First-principles data

| Compound | Space group | System | Functional | Remark | Highest-frequency Γ mode without LO–TO splitting [cm^-1] | experiment |
|---|---|---|---|---|---|---|
| tetragonal Rh2CuAl | P4/mmm | - | PBEsol | without LO-TO splitting | 319 | - |
| B2 RuAl | Pm-3m | (001)-plane biaxial strain: +2.4% | PBEsol | without LO-TO splitting | 307 | - |
| alpha-BeO | - | - | PET-OMAD-S (machine-learned potential) | without LO-TO splitting | 862 | highest zone-centre phonon = 1097 cm⁻¹ (bromellite, Raman) |
| A15 Mo3Si | Pm-3n | - | PBEsol | without LO-TO splitting | 339 | - |
| B2 CsCl | - | - | PBE | without LO-TO splitting | 74 | CsCl (Pm-3m): highest zone-centre phonon = 101 cm⁻¹ (film, far-infrared transmission) |
| hexagonal LiMg | P-6m2 | - | PET-OMAD-S (machine-learned potential) | without LO-TO splitting | 312 | - |
| trigonal In2PAs | P3m1 | - | PBEsol | without LO-TO splitting | 301 | - |
| hexagonal MoWN2 | P-6m2 | - | PET-OMat-S (machine-learned potential) | without LO-TO splitting | 505 | - |
| trigonal GaBPSb | P3m1 | 1.5 GPa | PBEsol | without LO-TO splitting | 680 | - |
| tetragonal GaInN2 | P-4m2 | - | PET-OMAD-S (machine-learned potential) | without LO-TO splitting | 607 | - |
| trigonal Al2BP3 | P3m1 | - | PBEsol | without LO-TO splitting | 705 | - |
| rock-salt BaSe | - | uniaxial strain ε = -0.5% along [110] | PBEsol | without LO-TO splitting | 109 | unstrained BaSe (Fm-3m): highest zone-centre phonon = 100 cm⁻¹ (infrared reflection TO mode) |
| tetragonal Ga2AlNAs2 | I-4m2 | - | PBEsol | without LO-TO splitting | 456 | - |
| tetragonal WMoRhAl5 | P4/mmm | - | PET-OMat-S (machine-learned potential) | without LO-TO splitting | 353 | - |
| tetragonal LuVS4 | I41/amd | - | PET-OMAD-S+D3(BJ) (machine-learned potential) | without LO-TO splitting | 518 | - |
| tetragonal IrCuGa2 | P4/mmm | - | PET-OMAD-S (machine-learned potential) | without LO-TO splitting | 233 | - |
| RbCaAs | P4/nmm | - | PBEsol | without LO-TO splitting | 222 | - |
| half-Heusler HfPtGe | F-43m | - | PET-OMAD-S (machine-learned potential) | without LO-TO splitting | 181 | - |
| zinc-blende BeSe | - | 6 GPa | PBEsol | without LO-TO splitting | 559 | BeSe (F-43m): highest zone-centre phonon = 501 cm⁻¹ (film, Raman scattering) |
| fluorite-type CoSi2 | - | - | PET-OMat-S (machine-learned potential) | without LO-TO splitting | 342 | - |
| hcp Re | P63/mmc | +1.2% biaxial strain in the (0001) plane | EAM (force field) | without LO-TO splitting | 249 | - |
| tetragonal Pt5AlP | P4/mmm | - | PBEsol | without LO-TO splitting | 364 | - |
| zinc-blende ZnO | - | 6 GPa | PBE | without LO-TO splitting | 394 | ZnO (P63mc) at ambient pressure: highest zone-centre phonon = 551.7 cm⁻¹ (single crystal, 10 K, inelastic neutron scattering) |
| zinc-blende CdTe | - | 3 GPa | PBE | without LO-TO splitting | 149 | CdTe (F-43m) at ambient pressure: highest zone-centre phonon = 141 cm⁻¹ (Raman scattering) |